* fcc Sc: MACE-MPA-0 (machine-learned potential) polycrystalline longitudinal sound velocity 5.273 km s⁻¹, polycrystalline shear wave velocity 2.941 km s⁻¹, elastic Debye temperature θD 334.6 K [measured: Sc (P63/mmc): longitudinal speed of sound = 5.57 km/s, transverse speed of sound = 3.07 km/s (polycrystal, transducer transit time), Debye temperature = 360 K (compiled low-temperature limit)]
* CsCl (space group #221): PBE+D3(BJ) polycrystalline longitudinal sound velocity 2.793 km s⁻¹, polycrystalline shear wave velocity 1.612 km s⁻¹, elastic Debye temperature θD 161.4 K [measured: longitudinal speed of sound = 2.839 km/s (CsCl structure, polycrystal, derived from elastic constants and density, VRH average), transverse speed of sound = 1.586 km/s (CsCl type, 298 K, Hill average from single-crystal constants, ultrasonic pulse), Debye temperature = 166 K]
* Al4Ga2PAs2Sb3 (space group #6): PET-OMat-S (machine-learned potential) polycrystalline longitudinal sound velocity 4.910 km s⁻¹, polycrystalline shear wave velocity 2.844 km s⁻¹, elastic Debye temperature θD 316.2 K
* CdSe (space group #225): MACE-MPA-0 (machine-learned potential) polycrystalline longitudinal sound velocity 3.701 km s⁻¹, polycrystalline shear wave velocity 1.978 km s⁻¹, elastic Debye temperature θD 229.1 K [measured: CdSe (P63mc): longitudinal speed of sound = 3.86 km/s (single crystal, 300 K, piezoelectrically active mode), transverse speed of sound = 1.54 km/s (single crystal, 300 K, piezoelectrically active shear mode), Debye temperature = 180 K]
* zinc-blende Si0.5Sn0.5: r2SCAN polycrystalline longitudinal sound velocity 5.178 km s⁻¹, polycrystalline shear wave velocity 3.075 km s⁻¹, elastic Debye temperature θD 337.1 K
* SnGe2CSi8 (space group #1): PET-OMAD-S (machine-learned potential) polycrystalline longitudinal sound velocity 6.527 km s⁻¹, polycrystalline shear wave velocity 3.689 km s⁻¹, elastic Debye temperature θD 455.6 K
* CuAg3I4 (space group #215): PBE polycrystalline longitudinal sound velocity 2.683 km s⁻¹, polycrystalline shear wave velocity 1.187 km s⁻¹, elastic Debye temperature θD 121.8 K
* zinc-blende GaN: r²SCAN+D4 polycrystalline longitudinal sound velocity 7.519 km s⁻¹, polycrystalline shear wave velocity 4.260 km s⁻¹, elastic Debye temperature θD 627.8 K [measured: GaN (P63mc): transverse speed of sound = 4.44 km/s (from the single-crystal elastic constants); GaN (wurtzite, P63mc): longitudinal speed of sound = 8 km/s, Debye temperature = 600 K]
* ordered In0.75Ga0.25Sb (space group #215): PET-OMat-S (machine-learned potential) polycrystalline longitudinal sound velocity 3.392 km s⁻¹, polycrystalline shear wave velocity 1.867 km s⁻¹, elastic Debye temperature θD 189.6 K
* BeAlGaO4 (space group #11): PBE polycrystalline longitudinal sound velocity 7.897 km s⁻¹, polycrystalline shear wave velocity 3.979 km s⁻¹, elastic Debye temperature θD 595.4 K
* rock-salt ScN: RPBE polycrystalline longitudinal sound velocity 9.576 km s⁻¹, polycrystalline shear wave velocity 5.925 km s⁻¹, elastic Debye temperature θD 854.7 K [measured: Debye temperature = 721 K]
* diamond cubic Si (space group Fd-3m): optB86b-vdW polycrystalline longitudinal sound velocity 8.685 km s⁻¹, polycrystalline shear wave velocity 5.181 km s⁻¹, elastic Debye temperature θD 625.9 K [measured: longitudinal speed of sound = 9.04 km/s, transverse speed of sound = 5.34 km/s, Debye temperature = 640 K (diamond, 300 K)]
* quaternary Heusler RuFeCoSi: MACE-MPA-0 (machine-learned potential) polycrystalline longitudinal sound velocity 6.704 km s⁻¹, polycrystalline shear wave velocity 3.456 km s⁻¹, elastic Debye temperature θD 500.9 K
* cubic CdS (space group #216): PET-MAD-S 1.6 (machine-learned potential) polycrystalline longitudinal sound velocity 4.107 km s⁻¹, polycrystalline shear wave velocity 1.747 km s⁻¹, elastic Debye temperature θD 200.1 K [measured: CdS (P63mc): transverse speed of sound = 1.76 km/s; CdS (wurtzite, P63mc): longitudinal speed of sound = 4.24 km/s, Debye temperature = 215 K (calorimetric, low-temperature limit)]
* GaAl5As3P3 (space group #25): GFN1-xTB (tight binding) polycrystalline longitudinal sound velocity 5.818 km s⁻¹, polycrystalline shear wave velocity 3.164 km s⁻¹, elastic Debye temperature θD 377.0 K
* ordered InAs0.25P0.5Sb0.25 (space group #111): PBEsol polycrystalline longitudinal sound velocity 4.140 km s⁻¹, polycrystalline shear wave velocity 2.211 km s⁻¹, elastic Debye temperature θD 241.3 K
* c-BP: PBEsol polycrystalline longitudinal sound velocity 11.36 km s⁻¹, polycrystalline shear wave velocity 7.380 km s⁻¹, elastic Debye temperature θD 1066 K [measured: Debye temperature = 982 K]
* SnGeSi10 (space group Pm): GFN1-xTB (tight binding) polycrystalline longitudinal sound velocity 6.927 km s⁻¹, polycrystalline shear wave velocity 3.802 km s⁻¹, elastic Debye temperature θD 445.0 K
* zinc-blende InN: PET-MAD-S 1.6 (machine-learned potential) polycrystalline longitudinal sound velocity 5.526 km s⁻¹, polycrystalline shear wave velocity 2.785 km s⁻¹, elastic Debye temperature θD 372.1 K [measured: InN (wurtzite, P63mc): Debye temperature = 660 K (calorimetric, calorimetry)]
* LuYOsAg (space group #216): PET-MAD-S 1.6 (machine-learned potential) polycrystalline longitudinal sound velocity 3.550 km s⁻¹, polycrystalline shear wave velocity 1.749 km s⁻¹, elastic Debye temperature θD 213.0 K
* MgO: PBE+D3(BJ) polycrystalline longitudinal sound velocity 9.748 km s⁻¹, polycrystalline shear wave velocity 6.191 km s⁻¹, elastic Debye temperature θD 958.1 K [measured: longitudinal speed of sound = 9.699 km/s (rock salt, 298 K, Hill average from single-crystal constants, ultrasonic pulse), transverse speed of sound = 6.01 km/s (periclase), Debye temperature = 945 K (300 K, from elastic constants)]
* AlN (space group #216): PET-OMat-S (machine-learned potential) polycrystalline longitudinal sound velocity 10.57 km s⁻¹, polycrystalline shear wave velocity 6.265 km s⁻¹, elastic Debye temperature θD 938.6 K [measured: AlN (P63mc): longitudinal speed of sound = 11.27 km/s, transverse speed of sound = 6.27 km/s (typical polycrystalline ceramic, density 3.23 g/cm3), Debye temperature = 1000 K (calorimetric, Debye fit to Cp over wide temperature range)]
* GaP: PBE polycrystalline longitudinal sound velocity 5.954 km s⁻¹, polycrystalline shear wave velocity 3.530 km s⁻¹, elastic Debye temperature θD 421.9 K [measured: longitudinal speed of sound = 6.32 km/s (298 K), transverse speed of sound = 3.75 km/s, Debye temperature = 446 K (300 K)]
* AgTe3 (space group #229): MACE-MPA-0 (machine-learned potential) polycrystalline longitudinal sound velocity 3.224 km s⁻¹, polycrystalline shear wave velocity 1.661 km s⁻¹, elastic Debye temperature θD 180.3 K
* ordered Sn0.25Ge0.25Si0.5O2 (space group #6): PBEsol polycrystalline longitudinal sound velocity 8.828 km s⁻¹, polycrystalline shear wave velocity 5.050 km s⁻¹, elastic Debye temperature θD 794.9 K
* cubic Ag2O: PBE (remark: doubtful) polycrystalline longitudinal sound velocity 3.218 km s⁻¹, polycrystalline shear wave velocity 0.380 km s⁻¹, elastic Debye temperature θD 48.86 K [measured: Debye temperature = 90 K]
* B3PN2 (space group #36): MACE-MPA-0 (machine-learned potential) polycrystalline longitudinal sound velocity 10.50 km s⁻¹, polycrystalline shear wave velocity 5.887 km s⁻¹, elastic Debye temperature θD 969.0 K
* SnSiGeN4 (space group #6): PET-MAD-S 1.6 (machine-learned potential) polycrystalline longitudinal sound velocity 6.869 km s⁻¹, polycrystalline shear wave velocity 3.650 km s⁻¹, elastic Debye temperature θD 517.5 K
* ordered In0.5Ga0.5Sb0.25As0.75 (space group #6): PET-MAD-S 1.6 (machine-learned potential) polycrystalline longitudinal sound velocity 4.130 km s⁻¹, polycrystalline shear wave velocity 2.308 km s⁻¹, elastic Debye temperature θD 254.4 K
* ordered LaMg0.25Zn0.75 (space group #229): r2SCAN polycrystalline longitudinal sound velocity 3.629 km s⁻¹, polycrystalline shear wave velocity 2.057 km s⁻¹, elastic Debye temperature θD 225.6 K
* RuGe (space group #221): PBE polycrystalline longitudinal sound velocity 5.429 km s⁻¹, polycrystalline shear wave velocity 2.609 km s⁻¹, elastic Debye temperature θD 362.3 K
* Al7Ga2P3As6 (space group #8): PET-MAD-S 1.6 (machine-learned potential) polycrystalline longitudinal sound velocity 5.894 km s⁻¹, polycrystalline shear wave velocity 3.395 km s⁻¹, elastic Debye temperature θD 400.2 K